DFT results

Calculations on trigonal AlB2P2Sb [P3m1] with PET-OMat-S (machine-learned potential) (remark: without LO-TO splitting) yield a highest optical phonon frequency at Γ of 698 cm^-1.

With DFT (r2SCAN), we obtain for orthorhombic SnPb3C2Ge2 [Pmm2] ((001) plane strained biaxially by -1.6%) (remark: without LO-TO splitting) a highest optical phonon frequency at Γ of 479 cm^-1.

Calculations on BeCd3Se2Te2 [Pmm2] with HSE12s (remark: without LO-TO splitting) yield a highest optical phonon frequency at Γ of 448 cm^-1.

With DFT (PBEsol), we obtain for gray antimony (Sb) ([1-100], [0001] shear strain component = +3.38%) (remark: without LO-TO splitting) a highest optical phonon frequency at Γ of 140 cm^-1. Experimentally, unstrained Sb (rhombohedral beta-antimony, R-3m) has a highest zone-centre phonon of 150.1 cm⁻¹ (Raman microscopy).

Calculations on HP-Bi2O3 (+1.6% biaxial strain in (10-10), no Poisson relaxation) with DFT (PBEsol) (remark: without LO-TO splitting) yield a highest optical phonon frequency at Γ of 541 cm^-1.

With PET-MAD-S 1.6 (machine-learned potential), we obtain for CsNaH2I4 [I422] (remark: without LO-TO splitting) a highest optical phonon frequency at Γ of 834 cm^-1.

Calculations on rhombohedral Zr3N4 [R-3m] with DFT (PBEsol) (remark: without LO-TO splitting) yield a highest optical phonon frequency at Γ of 684 cm^-1.

With DFT (PBEsol), we obtain for orthorhombic Ti2InAl3 [Cmmm] (remark: without LO-TO splitting) a highest optical phonon frequency at Γ of 338 cm^-1.

With MACE-MPA-0 (machine-learned potential), we obtain for hexagonal Zr4CuSnC2 [P-6m2] (remark: without LO-TO splitting) a highest optical phonon frequency at Γ of 455 cm^-1.

With HSE06+D3(BJ), we obtain for monoclinic MgNbVO2F8 [Cm] (+1.2% [100] uniaxial strain) (remark: without LO-TO splitting) a highest optical phonon frequency at Γ of 1178 cm^-1.

Calculations on trigonal Sc3InAl2N6 [P-3m1] with DFT (r2SCAN) (remark: without LO-TO splitting) yield a highest optical phonon frequency at Γ of 737 cm^-1.

Calculations on rhombohedral BaBiO3 [R-3] with DFT (r2SCAN) (remark: doubtful: the cell's symmetry or starting geometry may have kept it from a lower structure; without LO-TO splitting) yield a highest optical phonon frequency at Γ of 518 cm^-1. As measured, BaBiO3 (breathing-distorted perovskite, C2/m) has a highest zone-centre phonon of 565 cm⁻¹ (Raman scattering).